Simulation summary

Experiment gives Ba2P2S6 (P21/c) a band gap of 4.3 eV (powder, 295 K, UV-vis diffuse reflectance). At the HSE06 hybrid DFT level, trigonal Ba₂P₂S₆ in P3̄m1 shows a calculated least direct gap of 2.68 eV.

At the HSE06 hybrid DFT level, Cu2CdGeTe2Se2 in C2 shows a calculated least direct gap of 0.79 eV and a calculated band gap with spin-orbit coupling of 0.66 eV.

At the HSE06 hybrid DFT level, Ag2MgI4 in I-4 shows a calculated least direct gap of 3.48 eV.

According to HSE06 hybrid DFT, monoclinic Al₂Si₂O₇ in P2₁/c has a calculated least direct gap of 7.12 eV.